Calculated properties

r²SCAN gives Ag2Th2N2TeSe [P4mm] a G of 41 GPa.

r²SCAN predicts that Mn3Fe6Ir3Ga4 [Cm] has a μ0H_a (r2SCAN, self-consistent) of 1.9 T, a magnetic hardness parameter κ (self-consistent r2SCAN) of 0.96, a (BH)max upper limit (r2SCAN, self-consistent) of 203 kJ/m³ and a μ_0M (r2SCAN) of 1.01 T.

r2SCAN+rVV10 predicts that CsAgMoS4 [I-4] has a ρ of 4.04 g/cm³, a decomposition energy (negative if stable) of 44 meV per atom and a cohesive energy of 3.97 eV atom⁻¹.

r²SCAN predicts that NiMoO3 [P-1] has a cell volume per atom of 10.3 Å^3/atom.

r²SCAN predicts that zincblende CuCl [F-43m] has a bulk modulus of 57 GPa. Experiment gives it a bulk modulus of 38.1 GPa (powder, high-pressure neutron diffraction).

r2SCAN+rVV10 gives Tl4SnS4(20-3) surface [C2/m] a specific surface energy of 0.28 J/m2.

r2SCAN+rVV10 gives Sc7Zr2S11 [P-1] a ρ of 3.73 g/cm³, a decomposition energy (negative if stable) of 32 meV per atom, a cohesive energy of 5.91 eV atom⁻¹ and a density of states at the Fermi level of 0.33 per eV per atom.

r²SCAN predicts that TiTaCr [P3m1] has a ρ of 10.00 g/cm³, a decomposition energy (negative if stable) of 84 meV per atom, a cohesive energy of 5.30 eV atom⁻¹ and a density of states at the Fermi level of 0.93 per eV per atom.

r²SCAN gives NaTi2Ge2NOF18 [P-1] an enthalpy of formation of -2.84 eV atom⁻¹.

r²SCAN gives SrCa4Si2 [Pmc2_1] a calculated band gap of 0.00 eV.

r²SCAN predicts that UReO6 [P-3] has a net spin moment of 0.00 μB/atom.

AFQMC on the volume (with the RPA's size correction and r2SCAN+rVV10's curve) gives rocksalt CsH [Fm-3m] an AFQMC atomic volume of 31.30 Å^3/atom and an AFQMC bulk modulus of 11 GPa. Experimentally, it has a volume of 32.40 Å³/atom (diffraction) and a bulk modulus of 8 GPa (NaCl structure).

r²SCAN predicts that U2IrZn3(0001) surface [P6_3/mmc] has a specific surface energy of 1.55 J/m2.

r²SCAN predicts that ilmenite-type KSbO3 has a cell volume per atom of 15.4 Å^3/atom. In experiments on KSbO3 (R-3), the volume is 15.11 Å³/atom (diffraction).

r2SCAN+rVV10 predicts that Cu2HfRuS5 [C2] has a maximum local magnetic moment of 0.42 μ_B, a μ_0M_s of 0.00 T and a Fermi-level spin polarization magnitude of 3 %.

r2SCAN+rVV10 gives Al3NTe3 [P1] a ρ of 4.29 g/cm³, a decomposition energy (negative if stable) of 99 meV per atom and a cohesive energy of 4.12 eV atom⁻¹.

r²SCAN predicts that La2ScGa6 [P-6m2] has a calculated band gap of 0.00 eV.

r²SCAN predicts that Mg3MoN4(10-10) surface [P6_3mc] has a specific surface energy of 1.18 J/m2.

r²SCAN gives Sr3Co2Ni4P6 [Immm] a maximum local magnetic moment of 1.11 μ_B, a μ_0M_s of 0.00 T, a Fermi-level spin polarization magnitude of 0.00 % and an E(lowest non-FM order) − E(FM) of -26 meV per magnetic atom.

r2SCAN+U+rVV10, by a search for non-collinear orders gives MnF2 [Pa-3] a total magnetization from a noncollinear calculation of 0.00 μB per formula unit.

r2SCAN+rVV10 predicts that NbO(CO3) [P4_2/mnm] has a ρ of 3.18 g/cm³, a decomposition energy (negative if stable) of 338 meV per atom and a cohesive energy of 6.20 eV atom⁻¹.

r2SCAN+rVV10 predicts that Hf2Si3Bi2 [P-1] has an enthalpy of formation of -0.42 eV atom⁻¹.

r²SCAN gives CaMnFeHfO6 [P21] an energy of the lowest non-altermagnetic order relative to the lowest altermagnetic order of -19.7 meV per magnetic atom.

r²SCAN predicts that SrMn2Co2Al2Sn2 [P4mm] has an enthalpy of formation of -0.25 eV atom⁻¹.

r2SCAN+rVV10 gives NiHfS3 [P-31c] a maximum local magnetic moment of 1.35 μ_B, a μ_0M_s of 0.00 T and an E(lowest non-FM order) − E(FM) of -124 meV per magnetic atom.

HSE predicts that BiRuO3F [Cc] has a calculated band gap of 1.41 eV.

r²SCAN gives NbMnSb [F-43m] a ρ of 7.96 g/cm³, a decomposition energy (negative if stable) of 121 meV per atom, a cohesive energy of 4.22 eV atom⁻¹ and a density of states at the Fermi level of 0.34 per eV per atom.

r²SCAN gives Fe4Ir3Ga [R-3m] a net spin moment of 1.77 μB/atom.

r²SCAN predicts that Sc2ReOs5B2 [P4/mbm] has a cell volume per atom of 13.5 Å^3/atom.

r2SCAN+U predicts that Cu4O2(SeO4)F2 [C2] has a G of 27 GPa and a Young's modulus of 69 GPa.

r2SCAN+U gives LiYVO4 [P-42_1m] a maximum local magnetic moment of 0.71 μ_B, a μ_0M_s of 0.00 T and an E(lowest non-FM order) − E(FM) of -54 meV per magnetic atom.

r²SCAN predicts that Au2GeMoO6 [P3] has a calculated band gap of 0.00 eV.